Simulation summary

crystal  method  elastic constant C33 [GPa]  elastic constant C44 [GPa]  elastic constant C66 [GPa]  experimental value
rock-salt RbCl  r2SCAN+rVV10  46.5  4.4  4.4  C44 = 4.7 GPa (295 K)
zircon-type LuPO4  MS2  407  83.7  22.4  C33 = 382 GPa (Brillouin scattering), C44 = 84.6 GPa (Brillouin scattering), C66 = 21.7 GPa (Brillouin scattering)